First-principles data

CsCl-type TaW was studied in PBE, where its volume per atom equals 17.1 Å^3/atom. Within WC, Ba$_2$BiSbO$_4$Cl$_2$ (Amm2) is found to have a volume per atom of 21.0 Å^3/atom. Y$_2$BiO$_2$ (I4/mmm) was studied in PBE, where its volume per atom equals 20.5 Å^3/atom. Ca$_3$LaIn$_4$ (I$\bar{4}$m2) was studied in PET-OMat-S (machine-learned potential), where its volume per atom equals 29.5 Å^3/atom. H4MgZnO4 (C2/m) was studied in PBE+D3(BJ), where its volume per atom equals 8.1 Å^3/atom. Within PET-MAD-S 1.6 (machine-learned potential), ordered Al$_{0.25}$In$_{0.25}$Ga$_{0.5}$Sb$_{0.5}$As$_{0.5}$ (Pm) is found to have a volume per atom of 27.2 Å^3/atom. Within PBEsol, ordered Sn$_{0.5}$Si$_{0.25}$Ge$_{0.25}$O$_2$ (Pm) is found to have a volume per atom of 10.4 Å^3/atom. Mg$_4$ZnCdO$_6$ (C2/m) was studied in PBEsol, where its volume per atom equals 10.1 Å^3/atom. ordered In$_{0.2}$Al$_{0.8}$P$_{0.6}$As$_{0.4}$ (Cm) was studied in PET-OMat-S (machine-learned potential), where its volume per atom equals 22.8 Å^3/atom. Hf3Ru3BiAsP (P-6) was studied in LDA, where its volume per atom equals 16.4 Å^3/atom. HfTiGe2Si2 (F222) was studied in PBEsol, where its volume per atom equals 15.7 Å^3/atom. CdHg2Te3 (Imm2) was studied in Stillinger-Weber (force field), where its volume per atom equals 33.8 Å^3/atom. Si$_8$GeC$_3$ (Pm) was studied in PET-MAD-S 1.6 (machine-learned potential), where its volume per atom equals 15.2 Å^3/atom. Within SevenNet-l3i5 (machine-learned potential), Ag$_8$SO$_3$ (F$\bar{4}$3m) is found to have a volume per atom of 21.0 Å^3/atom. Within PBE, Na$_6$AsPSe$_8$ (P$\bar{4}$) is found to have a volume per atom of 25.5 Å^3/atom. As measured, Co (Fm-3m) has a volume of 11.13 Å³/atom (diffraction). Within PBE, cobalt (Fm$\bar{3}$m) is found to have a volume per atom of 10.9 Å^3/atom. InCu3O2 (P2) was studied in MACE-MPA-0 (machine-learned potential), where its volume per atom equals 15.5 Å^3/atom. Within PBE, copper tantalum selenide (P$\bar{4}$3m) is found to have a volume per atom of 23.7 Å^3/atom. Within PET-OMat-S (machine-learned potential), ordered Pt$_2$Si$_{0.75}$Ge$_{0.25}$ (I4/mmm) is found to have a volume per atom of 16.1 Å^3/atom. ordered In$_{0.25}$Ga$_{0.75}$P$_{0.75}$Sb$_{0.25}$ (P1) was studied in r²SCAN, where its volume per atom equals 23.5 Å^3/atom. ordered Sn$_{0.5}$Si$_{0.5}$O$_2$ (P$\bar{4}$2$_1$m) was studied in rigid-ion Morse (force field), where its volume per atom equals 10.1 Å^3/atom. Within Stillinger-Weber (force field), Cd$_6$Te$_2$S$_3$Se (Cm) is found to have a volume per atom of 28.1 Å^3/atom. As measured, TlI (Cmcm) has a volume of 38.86 Å³/atom (diffraction). Within r²SCAN+rVV10, thallium iodide (Cmcm) is found to have a volume per atom of 38.5 Å^3/atom. ordered TaSe$_{1.5}$S$_{0.5}$ (P3m1) was studied in LDA, where its volume per atom equals 19.6 Å^3/atom.